At the DD-RSH-CAM level, AlZnPS (R3m, no. 160) shows a calculated min. direct gap of 3.523 eV.

According to DD-RSH-CAM, Ba4SiGeTe4Se4 (Pm) has a calculated min. direct gap of 2.165 eV.

At the HSE06 level, CuSiAsS (R3m) shows a calculated min. direct gap of 1.219 eV and a hole eff. mass (directional harmonic avg.) of 0.373 m₀.

According to GW (G₀W₀@HSE06), MgSe (P4_2/mnm, no. 136) (+1.6% biaxial strain in the (100) plane) has a calculated min. direct gap of 4.425 eV. When unstrained MgSe (zinc blende, F-43m) is measured, the band gap is 4.05 eV (300 K).

At the GLLB-SC level, scheelite-type HfSiO4 shows a calculated min. direct gap of 8.137 eV.

At the revPBE0 level, 15R-ZnS shows a calculated min. direct gap of 4.235 eV. Experimentally, ZnS (zincblende, F-43m) has a band gap of 3.68 eV (300 K).

At the HSE06 level, Mg5ZnO6 (P-6m2) (at 4 GPa) shows a calculated min. direct gap of 4.773 eV.

According to HSE06, CdCa4SrSe6 (C2/m, no. 12) (-3.6% biaxial strain in the (010) plane) has a calculated min. direct gap of 2.919 eV.

At the HSE06 level, NiScAs (F-43m, no. 216) (-1.5% biaxial strain in the (001) plane) shows a calculated min. direct gap of 1.613 eV.

At the r²SCAN+D3(BJ) level, Ca3BeO4 (I-42m, no. 121) shows a calculated min. direct gap of 4.540 eV.

According to LDA, scheelite VScO4 (+0.75% biaxial strain in the (001) plane) has a calculated min. direct gap of 2.339 eV. In experiments on unstrained VScO4 (I41/amd), the optical gap is 3.49 eV (77 K, lowest band of the luminescence excitation spectrum).

According to GW (G₀W₀@HSE06), 2H-SiC (P63mc) (-1.2% uniaxial strain along [1-100]) has a calculated min. direct gap of 5.472 eV. In experiments on unstrained SiC (3C, F-43m), the smallest direct gap is 6.0 eV (298 K).

According to WC, AlAuHf (F-43m, no. 216) has a calculated min. direct gap of 0.678 eV.

At the HSE06 level, GaB2N2P (I-4m2) (on the lattice of AlB2N2P) shows a calculated min. direct gap of 1.972 eV.

According to HSE06, Cu2Se (P43212) (on the lattice of Cu2S) has a calculated min. direct gap of 1.741 eV. In experiments on unstrained Cu2Se (fluorite, Fm-3m), the band gap is 1.2 eV (300 K, direct, uncertain).

According to HSE06, Cd3WN4 (I-42m) has a calculated min. direct gap of 2.879 eV.